Simulation summary

[PBEsol+D4+SOC] Ga₄PAsSb₂ [Pmm2] (remark: without LO-TO splitting): highest phonon wavenumber at q = 0 (without LO–TO splitting) = 330 cm^-1
[RPA@r²SCAN] LiNO₃ [R32] (remark: doubtful: it includes the strain energy of another functional's geometry): ΔEf = -0.92 eV atom⁻¹; vs measured: LiNO3 (R-3c): formation enthalpy -483.1 kJ/mol (298 K)
[PBEsol] BaAg₃Pb [I4mm]: lowest zone-centre optic mode frequency (negative when imaginary) = -31.00 cm^-1
[r2SCAN] baddeleyite-type TiO₂: average volume per atom = 9.7 Å3/atom; vs measured: volume 8.68 Å³/atom (diffraction)